## CsCl-type SiRu (Pm3̄m, No. 221)
PBE results
remark: without LO-TO splitting
top optical phonon: 220 cm⁻¹

## Cd4SSe2Te (P3m1), -2% biaxial strain in the (0001) plane
PBEsol results
remark: without LO-TO splitting
top optical phonon: 276 cm⁻¹

## Hf₂Ti₅N₇ (C2/m, No. 12), ordered, space group C2/m, 52% unlike pairs
PET-OMat-S (machine-learned potential) results
remark: without LO-TO splitting
top optical phonon: 630 cm⁻¹

## Ca4PBiO (I4mm), on the lattice of Ca4AsBiO
r2SCAN results
remark: without LO-TO splitting
top optical phonon: 362 cm⁻¹

## AlBSb2 (R3m)
LDA results
remark: without LO-TO splitting
top optical phonon: 561 cm⁻¹

## ordered Ge₀.₁₂₅Si₀.₈₇₅ (Pmm2, No. 25), external pressure of 2 GPa
Tersoff (force field) results
remark: without LO-TO splitting
top optical phonon: 546 cm⁻¹

## ordered Si₀.₅Sn₀.₅ (Pmma, No. 51), -1.2% biaxial strain parallel to (100)
GFN1-xTB (tight binding) results
remark: without LO-TO splitting
top optical phonon: 467 cm⁻¹

## C54 titanium disilicide (Fddd, No. 70), external pressure of 12 GPa
PET-MAD-S 1.6 (machine-learned potential) results
remark: without LO-TO splitting
top optical phonon: 484 cm⁻¹

## rock-salt PbTe (Fm-3m)
PBE results
remark: without LO-TO splitting
top optical phonon: 25 cm⁻¹
measured: highest zone-centre phonon 31.7 cm⁻¹ (a transverse optical mode, at 300 K)

## SnZnO₂ (P4/nmm, No. 129)
LDA results
remark: without LO-TO splitting
top optical phonon: 558 cm⁻¹

## ScGa₃Al₂N₆ (Cm, No. 8)
PET-OMAD-S (machine-learned potential) results
remark: without LO-TO splitting
top optical phonon: 738 cm⁻¹

## CuAu-type In₀.₅Ga₀.₅P
PBEsol results
remark: without LO-TO splitting
top optical phonon: 337 cm⁻¹
measured: In0.5Ga0.5P (alloy, F-43m): highest zone-centre phonon 372 cm⁻¹ (infrared transmission)